Simulation summary

B2 CsBr, on the r2SCAN+rVV10 structure by evGW0 → calculated least direct gap 7.68 eV; vs expt.: band gap 7.3 eV
montebrasite (LiAlPO5H) by HSE06 hybrid DFT → calculated least direct gap 7.97 eV
BiTlTe2 (space group R-3m), on the r2SCAN+rVV10 structure by LC-ωPBE → calculated least direct gap 4.11 eV
TaCl4 (space group C2/m) by r2SCAN-L → calculated least direct gap 1.32 eV
hexagonal InYO3 (space group P63cm) by HSE06 hybrid DFT → calculated least direct gap 3.91 eV
yellow-phase SnCsI3 (space group Pnma), on the r2SCAN+rVV10 structure by mTASK → calculated least direct gap 3.27 eV
NaCl-type SnTe, on the r2SCAN+rVV10 structure by HSE06 with spin-orbit coupling → calculated least direct gap 0.07 eV; vs expt.: band gap 0.18 eV (NaCl type, at L)
Mo2K2O7 (space group P-1) by HSE06 hybrid DFT → calculated least direct gap 5.06 eV